Calculations on YMn2O6 (space group P-31m) with PBEsol yield a cell volume per atom of 11.0 Å³/atom.
With LDA, we obtain for niobium tetrafluoride (space group I4/mmm) a cell volume per atom of 11.8 Å³/atom.
Calculations on YFe₂NiGa₄ (space group R-3m) with r2SCAN yield a cell volume per atom of 15.8 Å³/atom.
Calculations on C7H6ClN3O4S2 (space group P1) (+0.5% biaxial strain in the (001) plane) with PET-OMAD-S+D3(BJ) (machine-learned potential) yield a cell volume per atom of 11.1 Å³/atom. Experiment gives unstrained C7H6ClN3O4S2 (P1) a volume of 11.34 Å³/atom (130 K, diffraction).
With PBEsol, we obtain for LaY2RhPd2Si3 (space group Amm2) a cell volume per atom of 18.6 Å³/atom.
Calculations on Sb₈Te₃ (space group R-3m) with r2SCAN+rVV10 yield a cell volume per atom of 31.7 Å³/atom.
Calculations on Mg₂La₃Sn (space group Cmmm) with BEEF-vdW yield a cell volume per atom of 31.3 Å³/atom.
With HSE06, we obtain for Sc₆WO₁₂ (space group R-3) a cell volume per atom of 11.4 Å³/atom. Experimentally, it has a volume of 11.66 Å³/atom (diffraction).
With r2SCAN, we obtain for Tl₂SiS₃ (space group C2/m) a cell volume per atom of 27.1 Å³/atom.
With PET-MAD-S 1.6 (machine-learned potential), we obtain for Mg2Zn3STe4 (space group R3m) a cell volume per atom of 28.5 Å³/atom.
Calculations on In₂Ga₂AsSb₃ (space group R-3m) (-0.75% uniaxial strain parallel to [0001]) with PBEsol yield a cell volume per atom of 24.1 Å³/atom.
Calculations on CuBiO₂ (space group P2₁/m) (biaxial ε_∥ = -2.25%, (001) plane) with PBEsol yield a cell volume per atom of 15.6 Å³/atom.